compound; space group; system; theory; remark; result; observed
ordered In0.75Ga0.25Te; I422; +2% biaxial strain parallel to (001); DFT (r2SCAN); doubtful: the cell may not be fully relaxed; "mean nearest-neighbour distance 3.014 Å; smallest first-neighbour distance of tellurium 2.831 Å; maximum distance from Te to its first-shell neighbors 2.831 Å"; -
GeSc2Te4; -; sheet, biaxially strained in plane by -2.4%; DFT (LDA); doubtful; electron work function 5.1 eV; -
cuprite Cu2O; -; -; DFT-PBE; -; lowest Γ-point phonon frequency excluding acoustic modes (imaginary reported as negative) 68.99 cm⁻¹; -
Tb2Ni2In; P4/mbm; -; DFT-PBE; -; "lattice parameter a 7.396 Å; c 3.686 Å"; -
Ba2C; R-3m; -; PBE+D3(BJ); -; cell volume per atom 34 Å3/atom; -
ordered CdSe0.5S0.5; Ima2; -; Stillinger-Weber (force field); -; configurational energy (P-4m2 ordering taken as zero) 0.843 meV per atom; -
LiBaBi; P-62m; -1% [0001] uniaxial strain; SevenNet-0 (machine-learned potential); -; lowest Γ-point phonon frequency excluding acoustic modes (imaginary reported as negative) 29.83 cm⁻¹; -
RhCu2Al3; Fmm2; -; SevenNet-l3i5 (machine-learned potential); -; lowest Γ-point phonon frequency excluding acoustic modes (imaginary reported as negative) -57.81 cm⁻¹; -
Ga3Al3As2Sb4; Cm; -0.8% biaxial strain in the (100) plane; DFT (r2SCAN); -; "lattice parameter a 22.03 Å; unit-cell parameter b 4.194 Å; c 6.912 Å; ρ 4.822 g/cm^3; mean nearest-neighbour distance 2.522 Å; smallest first-neighbour distance of antimony 2.620 Å"; -
CrTi2VC4; C2/m; -; MACE-MPA-0 (machine-learned potential); -; cell volume per atom 9 Å3/atom; -
BaNa2S2; P-3m1; -; DFT-PBE; without LO-TO splitting; ω_max(Γ) 217 cm⁻¹; -
HfZrSi2O8; I-4; -1% [001] uniaxial strain; DFT-PBEsol; doubtful; CBM effective mass 6.24 m_e; -
Bi2O2Se; I4/mmm; uniaxially strained by +1.5% along [001], zero transverse strain; DFT-PBEsol; -; calculated band gap 0.3 eV; -
NaCrN2; I-42d; +1.6% biaxial strain parallel to (001); AM05; -; net spin moment 0.2 μ_B/atom; -
B2 AlNi; -; -; DFT (r2SCAN); -; cell volume per atom 12 Å3/atom; volume = 11.96 Å³/atom (diffraction)
Co2Sn3O8; R-3m; -; PBE+U; -; formation energy from the elements -1.4 eV atom⁻¹; -